Calculated properties

With DFT (PBEsol), we obtain for YSn2 (space group P6/mmm) a volume of 25.9 Å³/atom.
With DFT (PBEsol), we obtain for cubic perovskite TlNiF₃ (space group Pm-3m) (biaxial ε∥ = +1%, (110) plane) a volume of 13.4 Å³/atom.
With HSE06 hybrid DFT, we obtain for tetragonal ordered Mg₀.₅Cd₀.₂₅Zn₀.₂₅Te (space group I-42m) (biaxial ε∥ = +1%, (001) plane) a volume of 33.1 Å³/atom.
With DFT (PBEsol), we obtain for tetragonal LiLa₂AgO₂S₂ (space group P-4m2) a volume of 17.5 Å³/atom.
Calculations on monoclinic Ba₄Sr₃MgSn₄ intermetallic (space group Pm) with HSE06 hybrid DFT yield a volume of 39.4 Å³/atom.
Calculations on trigonal InGaWO₆ (indium gallium tungsten oxide) (space group P-31c) (uniaxial strain ∥ [0001]: -1.5%) with DFT (PBEsol) yield a volume of 11.3 Å³/atom.
With TPSSh, we obtain for tetragonal Rb₂Cd₂AsBi (space group P4mm) a volume of 33.2 Å³/atom.
Calculations on tetragonal Ba₂Ni₃PtP₈ (barium nickel platinum phosphide) (space group P-4m2) with r2SCAN meta-GGA yield a volume of 18.1 Å³/atom.
With DFT (PBEsol), we obtain for tetragonal Ta₃Ru intermetallic (space group P4/mmm) (biaxial ε∥ = +0.75%, (001) plane) a volume of 16.6 Å³/atom.
With PET-MAD-S 1.6 (machine-learned potential), we obtain for KYHfTiO6 (space group F-43m) a volume of 12.5 Å³/atom.
Calculations on monoclinic Cs₂Ge₂Se₅ (space group P2₁/c) with r2SCAN meta-GGA yield a volume of 39.0 Å³/atom.
Calculations on rhombohedral ScCuSe₂ (scandium copper selenide) (space group R-3m) with r2SCAN meta-GGA yield a volume of 25.1 Å³/atom.
With Stillinger-Weber (force field), we obtain for monoclinic Cd₃Zn₃S₂Se₄ (space group Pm) (biaxial ε∥ = +0.8%, (001) plane) a volume of 24.3 Å³/atom.
Calculations on rhombohedral LiSc₂BiO₆ (lithium scandium bismuth oxide) (space group R3) (biaxial ε∥ = -2.25%, (0001) plane) with DFT (PBEsol) yield a volume of 11.6 Å³/atom.
With SevenNet-l3i5 (machine-learned potential), we obtain for cubic Mn₂₃C₆ (manganese carbide) (space group Fm-3m) (at 1.5 gigapascals) a volume of 9.7 Å³/atom. Experiment gives Mn23C6 (Fm-3m) at ambient pressure a volume of 10.25 Å³/atom (298 K, diffraction).
With DFT (PBEsol), we obtain for cubic BeHg₃S₄ (beryllium mercury sulfide) (space group P-43m) (biaxial ε∥ = +2.4%, (001) plane) a volume of 22.4 Å³/atom.
With MACE-MPA-0 (machine-learned potential), we obtain for trigonal Ga₂Al₂NP₃ (space group P3m1) (uniaxial strain ∥ [0001]: -1.5%) a volume of 18.1 Å³/atom.
Calculations on Sn2GeSe6 (space group P-3m1) with rev-vdW-DF2 yield a volume of 25.0 Å³/atom.
Calculations on Ni (uniaxial strain ∥ [111]: +0.75%) with TPSS yield a volume of 10.5 Å³/atom. In the lab, unstrained Ni (Fm-3m) shows a volume of 10.94 Å³/atom (diffraction).
With EAM (force field), we obtain for trigonal Co₂PtNi₃ intermetallic (space group P3m1) a volume of 11.6 Å³/atom.
Calculations on rhombohedral Al₄N₂PAs (space group R3m) (biaxial ε∥ = +3.6%, (11-20) plane) with DFT (PBEsol) yield a volume of 16.0 Å³/atom.
With r2SCAN meta-GGA, we obtain for tetragonal LiCd₂InTe₄ (lithium cadmium indium telluride) (space group I-42m) a volume of 34.1 Å³/atom.
With r2SCAN meta-GGA, we obtain for hexagonal MnNi₆Zn intermetallic (space group P-6m2) (uniaxial strain ∥ [1-100]: -1.2%) a volume of 11.1 Å³/atom.
With r2SCAN meta-GGA, we obtain for triclinic Pd₂Au₅AgHg intermetallic (space group P1) a volume of 17.3 Å³/atom.